AlAsPSb in #25; PBEsol; density of states N(E) averaged over approximately E_F ± 0.4 eV: 0.276 states/eV per atom
CHf2N in #166; PBEsol; density of states N(E) averaged over approximately E_F ± 0.2 eV: 0.223 states/eV per atom; Fermi-surface average of v_F: 9.220 10⁵ m/s
GeNbSiV in #25, at 10 GPa; PW91; density of states N(E) averaged over approximately E_F ± 0.2 eV: 0.461 states/eV per atom
As3O14PSi2 in #1, -1% biaxial strain in the (001) plane; HSE06@PBE; computed bandgap energy: 4.82 eV
Cd2MgSeTe2 in P3m1; revPBE+D3(BJ) (remark: without LO-TO splitting); highest-frequency Γ mode without LO–TO splitting: 310 cm^-1
4H-SiC in P63mc, +1.5% biaxial strain in the (0001) plane; GFN1-xTB (tight binding); average electron effective mass: 0.55 m₀; vs experiment: unstrained SiC (4H, P63mc): electron mass 0.36 m_e (300 K)
galena (PbS) in Fm-3m, +1.2% shear strain between [001] and [110]; WC+SOC (remark: doubtful: the gap is so narrow that the bands may be crossed or inverted); computed bandgap energy: 0.09 eV; vs experiment: unstrained PbS (cubic, Fm-3m): band gap 0.41 eV (298 K)
ZnSiO3 in C2/m, -1.5% uniaxial strain along [010]; PBEsol; total energy per atom referenced to zero strain: 2.262 meV/atom; σ_uniaxial (tensile > 0): -4.718 GPa
γ-N4Si3, at 4 GPa; GFN1-xTB (tight binding); volume: 8.9 Å3/atom; vs experiment: N4Si3 (P63/m) at ambient pressure: volume 10.40 Å³/atom (295 K, diffraction)
As2BGa in #160, +3% biaxial strain in the (0001) plane, other dimensions held; PET-OMAD-S (machine-learned potential); total energy per atom referenced to zero strain: 18.86 meV/atom; ⟨σ_∥⟩ (tension positive): 5.319 GPa
Ca2Pb3Si3 in #115; PBE+SOC; density of states N(E) averaged over approximately E_F ± 0.2 eV: 0.377 states/eV per atom
BiSSbTe2, 2D form; PBEsol; lattice parameter a: 4.167 Å; average nearest-neighbor distance: 2.949 Å; thickness d from the bottommost to the topmost atom: 6.904 Å; shortest S–neighbor distance in the first coordination shell: 2.902 Å; maximum distance from S to its first-shell neighbors: 2.969 Å